DFT results

PbSrTi2O6 (space group P4/mmm, no. 123) by PBEsol -> average volume per atom 12 A^3/atom
WTa2 (space group P-3m1, no. 164) by PBE (remark: without LO-TO splitting) -> top zone-centre optical mode 162 cm⁻¹
ordered Ga0.25Al0.75N (space group C2/m, no. 12), +2% equibiaxial strain in (001) by AM05 -> harmonic average of the effective mass of holes over crystal directions 0.581 m_e
Zr2O3S (space group Pmm2), -1% biaxial strain in the (001) plane by PBE -> longest S–X distance (X = first-shell neighbor) 2.773 angstrom, out-of-plane strain ε⊥ for the (001) orientation 1.364 %
TaN (space group P63/mmc, no. 194) by PBE (remark: without LO-TO splitting) -> top zone-centre optical mode 650 cm⁻¹
FeNiO2 (space group C2/m), -1% uniaxial strain along [010] by PBEsol -> unit-cell edge length a 5.361 angstrom, unit-cell parameter b 2.813 angstrom, c-axis length 5.004 angstrom, density ρ 6.727 g/cm^3, avg. NN distance rNN 2.062 angstrom, min. O–1NN distance 2.056 angstrom
TaW2N3 (space group Cm) by revTPSS -> DOS near EF (about ±0.2 eV) 0.434 states/eV per atom
ordered ZnS0.4Se0.6 (space group I-4m2, no. 119) by PBE -> harmonic average of the effective mass of holes over crystal directions 0.274 m_e
ordered Ga0.5Al0.5P (space group R3m, no. 160) by PET-OMAD-S+D3(BJ) (machine-learned potential) -> K0 86 GPa
MgCd2Zn3O6 (space group C222, no. 21) by PBE -> harmonic average of the effective mass of holes over crystal directions 0.370 m_e, isotropic shear modulus μ (Hill approximation) 31.72 GPa, VRH-averaged elastic modulus E 87.01 GPa
YTaO4 (space group P-4m2) by MACE-MPA-0+D3(BJ) (machine-learned potential) (remark: without LO-TO splitting) -> top zone-centre optical mode 672 cm⁻¹ [expt.: YTaO4 (C2/c): highest zone-centre phonon = 825 cm⁻¹ (powder, Raman at room temperature)]
FePtPd (space group Imm2, no. 44) by PBE -> average volume per atom 15 A^3/atom
MnFeCo2Ni4 (space group C2/m, no. 12) by PBEsol -> unit-cell edge length a 8.540 angstrom, unit-cell parameter b 4.923 angstrom, c-axis length 4.952 angstrom, density ρ 9.061 g/cm^3, avg. NN distance rNN 2.462 angstrom, conventional unit cell angle β 125.3 degrees
Li2SnWO6 (space group P4/m, no. 83), at p = 2.5 GPa by LAK -> calculated lowest direct band-gap energy E_dir 3.368 eV
gray tin (Sn), -0.8% uniaxial strain parallel to [001] by PBE -> DOS near EF (about ±0.2 eV) 0.086 states/eV per atom, energy relative to the unstrained structure 0.250 meV per atom, uniaxial stress (+ tensile, − compressive) -0.280 GPa
Pt5CdAs (space group P4/mmm, no. 123), using the Pt5InAs cell parameters by PBE -> DOS near EF (about ±0.2 eV) 0.510 states/eV per atom
Fe2Pt3Ni3 (space group C2/m, no. 12), +2% equibiaxial strain in (001) by PBE -> unit-cell edge length a 17.75 angstrom, unit-cell parameter b 2.750 angstrom, c-axis length 4.432 angstrom, density ρ 13.45 g/cm^3, avg. NN distance rNN 2.580 angstrom, min. Pt–1NN distance 2.594 angstrom
SrMnV3O10 (space group P-1, no. 2) by PBE+U -> ΔEf -2.4 eV per atom
A15-type V3Ge by r²SCAN -> ΔEf -0.4 eV per atom [expt.: formation enthalpy = -141.2 kJ/mol (cubic, 298 K)]
Li7VAs4 (space group C2/c, no. 15), [100]–[010] shear strain: +3.6% by PBE -> calculated Eg 0.9 eV
HfSi3O8 (space group C2, no. 5), +1.6% uniaxial strain parallel to [001] by WC -> effective mass of electrons 0.77 m_e
ordered Hf0.5Zr0.5S2 (space group P-3m1, no. 164), -2.4% [1-100] uniaxial strain, lateral dimensions fixed by GW (G₀W₀@PBE) -> calculated Eg 1.4 eV
W2MoS6O3 (space group Cmmm) by MACE-MPA-0 (machine-learned potential) -> average volume per atom 23 A^3/atom
Na6CSe (space group R-3m, no. 166) by AM05 -> DOS near EF (about ±0.2 eV) 0.451 states/eV per atom
Sr2OCl2 (space group Cmmm, no. 65) by PBEsol -> average volume per atom 23 A^3/atom
Pb2TiSnO6 (space group Pmm2, no. 25), -1.5% equibiaxial strain in (001) by LDA -> calculated lowest direct band-gap energy E_dir 1.932 eV
YSc2InP4 (space group I4/mmm) by PBEsol -> K0 94 GPa
KBiNb2O6 (space group P4/mmm, no. 123), at p = 5 GPa by PBE -> volume change -2.625 %
KNaBi2O6 (space group R3), on the lattice of KNaNb2O6 by PBE -> avg. NN distance rNN 2.143 angstrom
βII-Li3VO4, +0.75% equibiaxial strain in (001) by PBEsol -> unit-cell edge length a 6.341 angstrom, unit-cell parameter b 5.464 angstrom, c-axis length 4.886 angstrom, density ρ 2.663 g/cm^3, avg. NN distance rNN 1.807 angstrom, min. V–1NN distance 1.713 angstrom [expt.: Li3VO4 (Pmn21): a = 6.326, b = 5.446, c = 4.947 Å (diffraction, on the paper's own axes)]
ordered TiS0.5Se1.5, 2D sheet by PBE (remark: doubtful) -> vacuum work function 5.3 eV
NbSi5C3Ge3 (space group P3m1, no. 156), (0001) biaxial strain, ε∥ = +3.6%, ε⊥ = 0 by GFN1-xTB (tight binding) -> calculated Eg 0.0 eV